Crystal & Space group & Method & Result & lab value \\
\hline
Sc3CrO6 & R-3 & rev-vdW-DF2 & calculated energy gap 1.84 eV & - \\
CaGeO$_3$ perovskite & Pnma & PBE0 & isotropic modulus of rigidity 117 GPa; isotropic modulus of elasticity E 295 GPa; orientation-averaged Poisson's ratio 0.257; C11 346 GPa; C12 131 GPa; C13 114 GPa & shear modulus 109 GPa (perovskite, isotropic aggregate value) \\
NbFeSb & F-43m & HSE06 hybrid DFT & Debye temperature 420 K & Debye temperature 375 K (polycrystal, calorimetric, C/T vs T² fit below 11 K) \\
B1 LiH & - & DFT (PBEsol) & C33 90.4 GPa; C44 48.4 GPa; C66 48.4 GPa & C44 47.2 GPa (0 K, adiabatic, 7Li isotope) \\